{"formula": "InCo2AsP", "sg": "Fmm2", "xc": "MACE-MPA-0 (machine-learned potential)", "remark": "doubtful: it relaxed to a cell whose proportions differ from the given one's by over 8%", "formation energy from the elements [eV/atom]": -0.16}
{"formula": "C3H9ISn", "sg": "P21/m", "xc": "r²SCAN+D3(BJ)", "calculated bandgap energy [eV]": 4.31}
{"formula": "Mn2Ag2AsS6", "sg": "#12", "case": "ferromagnetic (100) sheets with alternating magnetization", "xc": "OFR2", "magnetization M [μB per atom]": 0.00}
{"formula": "WV3O8", "sg": "#65", "case": "-2% equibiaxial strain in (001)", "xc": "r²SCAN", "D(E) averaged from about 0.4 eV below to about 0.4 eV above E_F [states/eV per atom]": 0.371, "spin polarisation near the Fermi level [%]": 98.78, "maximum atom-resolved spin moment [Bohr magnetons]": 1.702, "E_strain [meV per atom]": 11.84, "mean in-plane stress σ_∥ (positive = tensile) [GPa]": -8.860}
{"formula": "LaAu4Ag", "sg": "#216", "xc": "PET-OMat-S (machine-learned potential)", "remark": "without LO-TO splitting", "top zone-centre optical mode [cm⁻¹]": 198}
{"formula": "C4H4O2", "sg": "#2", "case": "pressure: 1 GPa", "measured": "C4H4O2 (P-1) at ambient pressure: volume = 10.54 Å³/atom (154 K, diffraction)", "xc": "r²SCAN+D3(BJ)", "cell volume per atom [Å³ per atom]": 9.1}
{"formula": "AlPO4", "sg": "Cmcm", "measured": "AlPO4 (P3221): formation enthalpy = -1734 kJ/mol (298.15 K, HF solution calorimetry of Juza et al.)", "xc": "r²SCAN", "remark": "doubtful: two programs disagree under PBEsol", "formation energy from the elements [eV/atom]": -2.87}
{"formula": "Ge5Si10C", "sg": "#156", "xc": "r²SCAN", "cell volume per atom [Å³ per atom]": 19.7}
{"formula": "TiNbPb2As2", "sg": "P4mm", "xc": "r²SCAN", "volumetric mass density [g/cc]": 9.097, "mean NN distance [Å]": 2.691, "a-axis lattice constant [Å]": 3.957, "c-axis length [Å]": 8.220, "Pb-site bond length averaged over the 8 nearest neighbours [Å]": 2.953}
{"formula": "Fe3Co3PdNi5", "sg": "#25", "case": "pressure: 4 GPa", "xc": "PBEsol", "cell volume per atom [Å³ per atom]": 10.9}
{"formula": "bcc Ar", "measured": "Ar (solid, Fm-3m): band gap = 14.16 eV (4.2 K, exciton absorption series limit)", "xc": "RS-DDH+SOC", "calculated bandgap energy [eV]": 14.06}
{"formula": "CrSeO6", "sg": "#123", "xc": "LAK", "D(E) averaged from about 0.2 eV below to about 0.2 eV above E_F [states/eV per atom]": 0.452}
{"formula": "KBeP", "sg": "P63/mmc", "xc": "optPBE-vdW", "lowest zone-center optical phonon frequency (negative if imaginary) [cm⁻¹]": 92.67}
{"formula": "Al4SnC2Se", "sg": "#187", "xc": "r²SCAN", "volumetric mass density [g/cc]": 4.883, "mean NN distance [Å]": 2.292, "a-axis lattice constant [Å]": 3.226, "c-axis length [Å]": 12.44, "Al-site bond length averaged over the 3 nearest neighbours [Å]": 2.124}
{"formula": "BaCu3O4", "sg": "#65", "case": "[001] axis strained uniaxially by +0.75%", "xc": "LDA", "D(E) averaged from about 0.2 eV below to about 0.2 eV above E_F [states/eV per atom]": 0.404}
{"formula": "FeMn3Ni3", "sg": "#160", "case": "[0001] axis strained uniaxially by -1.6%", "xc": "r²SCAN", "cell volume per atom [Å³ per atom]": 10.3}
{"formula": "Y3Ni2MnAl3", "sg": "#189", "case": "120° spin-spiral state", "xc": "PBEsol", "maximum atom-resolved spin moment [Bohr magnetons]": 2.542}
{"formula": "Co4N3", "sg": "#139", "xc": "PBEsol", "volumetric mass density [g/cc]": 8.115, "mean NN distance [Å]": 1.921, "a-axis lattice constant [Å]": 3.854, "c-axis length [Å]": 7.652, "mean distance between the Co site and its first-shell neighbors [Å]": 1.941}
{"formula": "FePt2Mn6", "sg": "#12", "xc": "PBEsol", "remark": "not the ground state; doubtful", "formation energy from the elements [eV/atom]": -0.07}
{"formula": "HfCrAu6", "sg": "#123", "xc": "PBEsol+DMFT", "remark": "not the ground state", "largest long-lived d-shell local moment in the paramagnetic state [Bohr magnetons]": 4.556, "max. d-shell μ_inst [Bohr magnetons]": 4.607}
{"formula": "ordered Au2Te0.5Se2.5", "sg": "#87", "case": "at the lattice parameters of Ag4TeSe5", "xc": "PBEsol", "reflectance at 589 nm [%]": 78.83, "real refractive index (589 nm)": 1.770, "k (589 nm)": 5.076, "real refractive index (193 nm)": 0.849, "k (193 nm)": 1.615}
{"formula": "Eu2In6Cd", "sg": "#164", "xc": "r²SCAN", "bulk elastic modulus [GPa]": 46}
{"formula": "Ti2FeIr2CuGa2", "sg": "P-4m2", "case": "-1% biaxial strain in the (001) plane", "xc": "PBEsol", "D(E) averaged from about 0.2 eV below to about 0.2 eV above E_F [states/eV per atom]": 0.529, "spin polarisation near the Fermi level [%]": 23.22, "maximum atom-resolved spin moment [Bohr magnetons]": 0.809, "E_strain [meV per atom]": 2.049, "mean in-plane stress σ_∥ (positive = tensile) [GPa]": -1.588}
{"formula": "C9H11ClN2O", "sg": "#2", "case": "pressure: 1.5 GPa", "measured": "C9H11ClN2O (P-1) at ambient pressure: volume = 10.41 Å³/atom (293 K, diffraction)", "xc": "PET-OMAD-S+D3(BJ) (machine-learned potential)", "cell volume per atom [Å³ per atom]": 8.6}